{"formula": "palladium monosulfide", "sg": "Fm-3m, cubic", "measured": "PdS (P42/m): band gap 1.6 eV (approximate, n-type)", "xc": "PBE", "computed band-gap energy [eV]": 0.00}
{"formula": "In3GaTe2Se2", "case": "sheet, +1% uniaxial strain in its plane, at right angles to a shortest lattice vector", "xc": "SCAN", "computed band-gap energy [eV]": 1.54}
{"formula": "Pb4SnSeTe4", "sg": "R3m, rhombohedral", "xc": "AM05", "computed band-gap energy [eV]": 0.38}
{"formula": "WSnNa2O6", "sg": "R-3, rhombohedral", "case": "under biaxial strain of +1.5% in the (0001) plane, other dimensions fixed", "xc": "HSE06@PBE", "computed band-gap energy [eV]": 4.52}
{"formula": "rutile (titanium(IV) oxide)", "measured": "band gap 3.0 eV (rutile, bulk)", "xc": "HSEsol", "computed band-gap energy [eV]": 3.27}
{"formula": "SiSn", "sg": "P63mc, hexagonal", "xc": "WC", "remark": "doubtful: the gap is so narrow that the bands may be crossed or inverted", "computed band-gap energy [eV]": 0.11}
{"formula": "MoHfN2", "sg": "P-3m1, trigonal", "case": "(11-20) plane strained biaxially by -0.8%", "xc": "PBE", "computed band-gap energy [eV]": 0.00}
{"formula": "GaInSe2", "sg": "P63mc, hexagonal", "xc": "HSE06@PBE", "computed band-gap energy [eV]": 1.06}
{"formula": "Sn3ZrS8", "sg": "R-3m, rhombohedral", "case": "(0001) plane strained biaxially by +3%", "xc": "PBE0@PBE", "computed band-gap energy [eV]": 2.07}
{"formula": "HfY2SiO7", "sg": "Cm, monoclinic", "xc": "PBE", "computed band-gap energy [eV]": 4.91}
{"formula": "Pd3AgAuIn", "sg": "P3m1", "xc": "PBEsol", "computed band-gap energy [eV]": 0.00}
{"formula": "alumotantite (aluminum orthotantalate)", "case": "uniaxially strained by -2% along [010]", "xc": "PBE", "computed band-gap energy [eV]": 3.40}
{"formula": "TaBiBa2O6", "sg": "I4/m, tetragonal", "case": "uniaxially strained by -1.2% along [001]", "measured": "TaBiBa2O6 (R-3): band gap 3.2 eV (film, 40 nm, optical absorption)", "xc": "HSE06@PBE", "computed band-gap energy [eV]": 3.74}
{"formula": "GeSn5N8", "sg": "Pm, monoclinic", "xc": "HSE06@PBE", "computed band-gap energy [eV]": 1.43}
{"formula": "SnHfPb2O6", "sg": "P4/mmm, tetragonal", "case": "at 5 gigapascals", "xc": "PBE", "computed band-gap energy [eV]": 2.48}
{"formula": "Sr2SiCO6", "sg": "R32, rhombohedral", "case": "(0001) plane strained biaxially by +3%", "xc": "AM05", "computed band-gap energy [eV]": 3.20}
{"formula": "tungsten(IV) telluride", "case": "2D sheet, uniaxial Δa/a0 = +3% at fixed transverse dimensions, with a the shortest lattice vector", "xc": "PBE", "computed band-gap energy [eV]": 0.93}
{"formula": "GaIn4BP6", "sg": "Cm, monoclinic", "xc": "PBEsol", "computed band-gap energy [eV]": 0.41}
{"formula": "Ni2CoFe", "sg": "Pmma, orthorhombic", "case": "cell parameters taken from FePtNi2", "xc": "AM05", "computed band-gap energy [eV]": 0.00}
{"formula": "ReV2NbZr2", "sg": "C2/m, monoclinic", "case": "under biaxial strain of +3% in the (010) plane, other dimensions fixed", "xc": "optB86b-vdW", "computed band-gap energy [eV]": 0.00}
{"formula": "NbLaSr2O6", "sg": "P4/mmm, tetragonal", "xc": "LAK", "computed band-gap energy [eV]": 0.00}
{"formula": "Si2N2O", "sg": "Cmc21", "xc": "HSE06", "computed band-gap energy [eV]": 6.45}
{"formula": "GeSi3O8", "sg": "Immm, orthorhombic", "case": "(010) plane strained biaxially by -1.5%", "xc": "HSE06@PBE", "computed band-gap energy [eV]": 6.39}
{"formula": "wurtzite gallium monophosphide", "case": "(0001) plane strained biaxially by -1%", "measured": "GaP (P63mc): band gap 2.19 eV (nanostructure, film, 10 K, photoluminescence excitation)", "xc": "RPBE", "computed band-gap energy [eV]": 1.53}